First-principles data

## CuPt-ordered InGaP2 [R3m]
PBEsol results
mean atomic volume: 22.7 Å³ per atom

## akimotoite (MgSiO3) [R-3]
r2SCAN results
electron effective mass m*: 0.41 mₑ

## Fe3Co3O8 [R-3m]
SevenNet-0 (machine-learned potential) results
elastic stiffness coefficient c44: 32.96 GPa

## α-cobalt, (0001)-plane biaxial strain: -4.5%, cell clamped out of plane
MEAM (force field) results
E_strain: 74.41 meV per atom
average in-plane stress (σxx + σyy)/2 (tensile > 0): -26.94 GPa

## Ba2TiPbO6 [#99]
PBE0 results
calculated Eg (direct): 3.678 eV

## Li2ZrWO6 [R3]
PET-OMat-S+D3(BJ) (machine-learned potential) results
G_VRH: 77.39 GPa
polycrystalline Young's modulus (Hill): 191.8 GPa
elastic stiffness coefficient c11: 215.8 GPa
elastic stiffness coefficient c12: 52.55 GPa
elastic stiffness coefficient c13: 84.62 GPa
elastic stiffness coefficient c33: 234.5 GPa

## ScTaSbP [P63mc]
PBEsol results
near-Fermi-level density of states (DOS, window half-width ≈ 0.4 eV): 0.278 states/eV per atom
relative energy vs. the P-6m2 ordering with 30% heteroatomic pairs: -43.74 meV per atom

## 8H-SiC [P63mc], -1.5% biaxial strain in the (0001) plane
CHGNet 0.3.0 (machine-learned potential) results
mean atomic volume: 10.3 Å³ per atom
measured: unstrained SiC (8-layer polytype, P63mc): volume = 10.34 Å³/atom (diffraction)